DFT results

According to DFT-PBE, trigonal Pb3SSeTe in P3m1 has a calculated electronic band gap of 0.3 eV. According to DFT-PBE, a (001)-oriented slab of GeO2 (about 7 Å thick) has a calculated electronic band gap of 0.5 eV. According to HSE06@PBE, rhombohedral GaS in R-3m has a calculated electronic band gap of 2.4 eV. Measurements on GaS (3-layer polytype, R-3m) find a band gap of 2.55 eV (film, room-temperature photoluminescence). According to DFT (LDA), the monoclinic Sc4O3Se2S(100) surface in C2 (8.8 Å film) (remark: doubtful: the cells may differ in a second way, such as a distortion that only some of them made, so their differences needn't come from the stated change) has a calculated electronic band gap of 1.3 eV. At the DFT-HSE06 level, trigonal Hg3S2Te in P3m1 shows a calculated electronic band gap of 0.0 eV. According to HSE03, the tetragonal KBiS2(110) surface in P4/mmm (17.8 Å film) (remark: doubtful: the step to a band edge, which was taken from another method's bands, may not hold here) has a calculated electronic band gap of 0.4 eV. When bulk KBiS2 (R-3m) is measured, the band gap is 1.55 eV (powder, diffuse reflectance). According to DFT-PBE, the rhombohedral InGa2AlAs4(11-20) surface in R3m (4.1 Å film) has a calculated electronic band gap of 1.7 eV. According to SCAN, zincblende CdS has a calculated electronic band gap of 1.5 eV. As measured, CdS (F-43m) has a band gap of 2.4 eV (zincblende, 300 K, direct). At the WC level, the rhombohedral ZnSnCTe(11-20) surface in R3m (5.7 Å film) shows a calculated electronic band gap of 0.0 eV. At the r2SCAN+rVV10 level, the tetragonal Mg2SSe(110) surface in P4/mmm (8.0 Å film) shows a calculated electronic band gap of 2.9 eV. According to DFT-HSE06, the (11-20) surface of K4ZnP2 in R-3m (5.7 Å film) has a calculated electronic band gap of 1.0 eV. According to DFT (LDA), a freestanding sheet of monoclinic Ni2Cl3Br in C2/m (1 layer) has a calculated electronic band gap of 0.5 eV. According to DFT-PBE, the (110) surface of bcc Fe in Im-3m (17.7 Å film) has a calculated electronic band gap of 0.0 eV. When bulk Fe (Im-3m) is measured, the band gap is 0 eV (a metal, no gap). At the DFT-r2SCAN level, TaWTe4 in Pmn21 shows a calculated electronic band gap of 0.0 eV. According to HSE06@PBE, the trigonal Zn2SSe(11-20) surface in P3m1 (9.6 Å film) has a calculated electronic band gap of 3.4 eV. At the DFT-r2SCAN level, rhombohedral Cu2IrOsO6 in R-3 shows a calculated electronic band gap of 0.0 eV. At the GLLB-SC level, monoclinic In2AlGaP4 in Pm shows a calculated electronic band gap of 2.3 eV. In experiments on Al0.25Ga0.25In0.5P (alloy, F-43m), the band gap is 2.25 eV (disordered alloy, at direct-indirect crossover composition). At the DFT (LDA) level, a freestanding sheet of orthorhombic BN in Fmm2 (2 layers) shows a calculated electronic band gap of 3.9 eV. In experiments on BN (hexagonal, P63/mmc), the band gap is 5.9 eV (monolayer, 298 K, approximate value). According to HSE06@PBE, the trigonal CdZnSe2(11-20) surface in P3m1 (8.3 Å film) has a calculated electronic band gap of 2.7 eV. In the lab, bulk CdZnSe2 (alloy, F-43m) shows a band gap of 2.1 eV (experimental value quoted from Adachi's 2009 compilation). At the PBE0@PBE level, a freestanding sheet of SnSe2 shows a calculated electronic band gap of 2.1 eV. According to DFT (LDA), the orthorhombic BAlN2(010) surface in Pmn2_1 (15.1 Å film) (remark: doubtful: the gap is so narrow that the bands may be crossed or inverted) has a calculated electronic band gap of 0.1 eV. At the DFT-PBE level, the 15R-ZnS(11-20) surface (7.7 Å film) shows a calculated electronic band gap of 2.6 eV. In the lab, bulk ZnS (phase not stated) shows a band gap of 3.6 eV (300 K). According to optB88-vdW, a freestanding sheet of rhombohedral GeBiSbTe4 in R3m (2 layers) has a calculated electronic band gap of 0.5 eV. Experimentally, bulk GeBiSbTe4 (trigonal, R-3m) has a band gap of 0.2 eV. According to AM05, zincblende ZnO has a calculated electronic band gap of 0.9 eV. Measurements on it find a band gap of 3.27 eV (zinc blende). According to DFT-r2SCAN, the (100) surface of LaCuAl3 in I4mm (4.3 Å film) has a calculated electronic band gap of 0.0 eV. At the DFT-HSE06 level, a freestanding sheet of GeTiO3 shows a calculated electronic band gap of 2.8 eV. At the PBE0@PBE level, polar orthorhombic HfO2 in Pca2_1 shows a calculated electronic band gap of 7.0 eV. Experimentally, HfO2 (monoclinic, P21/c) has a band gap of 5.7 eV. According to vdW-DF-C09, trigonal HfSeTe in P3m1 has a calculated electronic band gap of 0.0 eV. At the DFT-PBEsol level, the monoclinic PbSi3CGe3(010) surface in Cm (11.5 Å film) shows a calculated electronic band gap of 0.0 eV. At the r2SCAN0 level, tetragonal GeSc2Se4 in I-4m2 shows a calculated electronic band gap of 2.2 eV. At the HSE06@PBE level, orthorhombic GaAlN2 in Pmn2_1 shows a calculated electronic band gap of 4.0 eV. At the HSE06@PBE level, a freestanding sheet of tetragonal LaOBiS2 in P4/nmm (2 layers) shows a calculated electronic band gap of 1.0 eV. In the lab, LaOBiS2 (P4/nmm) shows an optical gap of 1.0 eV (from a Tauc plot that assumes a direct transition, at an unstated temperature, by diffuse reflectance, on a powder).